DFT results

[r2SCAN] TiCu₂Pt in P4/mmm, no. 123: net magnetization = 0.27 μB/atom
[LAK] In2GaAlP4 in R3m, -1.6% biaxial strain in the (0001) plane: calculated smallest valence-to-conduction band gap at the same k-point = 1.837 eV
[PBEsol] copper diarsenate (Cu₂As₂O₇) in C2/m, no. 12, +0.8% strain applied along the [001] axis: mean atomic volume = 12.5 Å³ per atom; vs experimental value: unstrained Cu2As2O7 (C2/c): volume = 12.40 Å³/atom (293 K, diffraction)
[HSE06] Cs₂PtSb₂ in Cmcm, no. 63: calculated smallest valence-to-conduction band gap at the same k-point = 1.490 eV